DFT results

Task: estimate the HSE06@PBE result for InGaPAs (space group P3m1).
Answer: theoretical electronic band gap 0.7 eV

Q: What does PBEsol give for tetragonal PbZrO2Se (space group No. 123)?
A: The lowest zone-center optical phonon frequency (negative if imaginary) is -193.7 cm⁻¹.

Q: What does PBEsol give for Mn5Si3 (space group P63/mcm) (-3% biaxial strain in the (0001) plane)?
A: The strain along the (0001) plane normal is 2.445 %.

Q: What does PET-MAD-S 1.6 (machine-learned potential) give for In2GaPSb2 (space group P3m1)?
A: The lowest zone-center optical phonon frequency (negative if imaginary) is 38.91 cm⁻¹.

In the lab, Pt2Si (I4/mmm) at ambient pressure shows a volume of 15.49 Å³/atom (diffraction).
Task: estimate the MACE-MPA-0 (machine-learned potential) result for Pt2Si (space group P63/mmc) (at 10 GPa) (remark: doubtful: it relaxed to a cell whose proportions differ from the given one's by over 8%).
Answer: cell volume per atom 14 Å3/atom

Task: estimate the PBE result for a two-dimensional crystal of GeS.
Answer: theoretical lowest direct bandgap 1.322 eV

Task: estimate the HSE06 result for rhombohedral PbSc2TiO6 (space group No. 155) (P = 3 GPa).
Answer: theoretical electronic band gap 2.5 eV

Q: What does r2SCANh give for CrVO4-type TiSiO4?
A: The theoretical electronic band gap is 2.9 eV.